Calculated properties

DFT (PBEsol) predicts that orthorhombic Mg4Ce2PtCu (space group Amm2) has a V/N of 21.7 Å3/atom. r2SCAN meta-GGA gives tetragonal CrFe5Al2 (space group I4/mmm) (remark: doubtful: it relaxed to a cell whose proportions differ from the given one's by over 8%) a V/N of 12.3 Å3/atom. PET-OMat-S+D3(BJ) (machine-learned potential) predicts that monoclinic C5H10N2Te2 (space group C2/c) (at 2 GPa) has a V/N of 9.4 Å3/atom. r2SCAN meta-GGA predicts that ZrWCrC (space group P-6m2) has a V/N of 13.7 Å3/atom. DFT-LDA gives cubic lead dioxide (space group Fm-3m) a V/N of 12.7 Å3/atom. Experiment gives PbO2 (P42/mnm) a volume of 13.87 Å³/atom (diffraction). DFT (PBEsol) predicts that tetragonal FeCoAl2 (space group P4/mmm) (P4/mmm order with 33% unlike pairs) has a V/N of 11.4 Å3/atom. r2SCAN meta-GGA predicts that SnPtS2Te2 (space group Imm2) (-1% uniaxial strain along [010]) has a V/N of 26.5 Å3/atom. DFT (PBEsol) predicts that tetragonal Rb2TiWN4 (space group I-4) (+1% biaxial strain in the (001) plane) has a V/N of 18.5 Å3/atom. PET-OMat-S (machine-learned potential) gives tetragonal ScTi4Tl5 (space group P4/mmm) a V/N of 20.8 Å3/atom. EAM (force field) predicts that tetragonal TiCo2 (space group I41/amd) has a V/N of 13.1 Å3/atom. Experimentally, TiCo2 (Fd-3m) has a volume of 12.55 Å³/atom (diffraction). r²SCAN+D3(BJ) predicts that rhombohedral tantalum disulfide (space group R-3m) (at 4 GPa) has a V/N of 18.4 Å3/atom. Measurements on TaS2 (Fmm2) at ambient pressure find a volume of 35.06 Å³/atom (diffraction). MS1 predicts that rhombohedral RaPbCl6 (space group R-3) has a V/N of 29.5 Å3/atom. r2SCAN meta-GGA gives AgAuCu4 (space group C2/m) (-1% uniaxial strain along [010]) a V/N of 13.5 Å3/atom. MACE-MPA-0 (machine-learned potential) gives tetragonal Ni8Si (space group I4/mmm) a V/N of 10.8 Å3/atom. DFT (PBEsol) predicts that monoclinic Ga2Al2BAs5 (space group Cm) (Cm order with 53% unlike pairs) (remark: doubtful: it relaxed to a cell whose proportions differ from the given one's by over 8%) has a V/N of 20.9 Å3/atom. SevenNet-l3i5 (machine-learned potential) gives Ti4C3 (space group R-3m) a V/N of 11.6 Å3/atom.